GGA-PBE predicts that LaNiBN in P4/nmm has an E_f of -0.94 eV atom⁻¹.
Experiment gives SnF2 (C2/c) a formation enthalpy of -672.1 kJ/mol (at 298 K, by solution calorimetry). SevenNet-0 (machine-learned potential) gives SnF2 in P41212 an E_f of -2.26 eV atom⁻¹.
GGA-PBEsol gives CrB-type YGe in Cmcm an E_f of -0.96 eV atom⁻¹.
GGA-PBE gives Ti3Co2NiSiGe2 in Pm an E_f of -0.67 eV atom⁻¹.
MACE-MPA-0 (machine-learned potential) predicts that a sheet of La2O2Bi2Se3S has an E_f of -1.80 eV atom⁻¹.
GGA-PBEsol predicts that Hf3Zr3C2N4 in Pm has an E_f of -1.68 eV atom⁻¹.
MACE-MPA-0 (machine-learned potential) gives a sheet of AuInSe2 in R3m (1L) (remark: doubtful: it includes the strain energy of another functional's geometry) an E_f of -0.26 eV atom⁻¹.
GGA-PBE gives Hf2V2TiN5 in Immm (remark: doubtful: it includes the strain energy of another functional's geometry) an E_f of -1.40 eV atom⁻¹.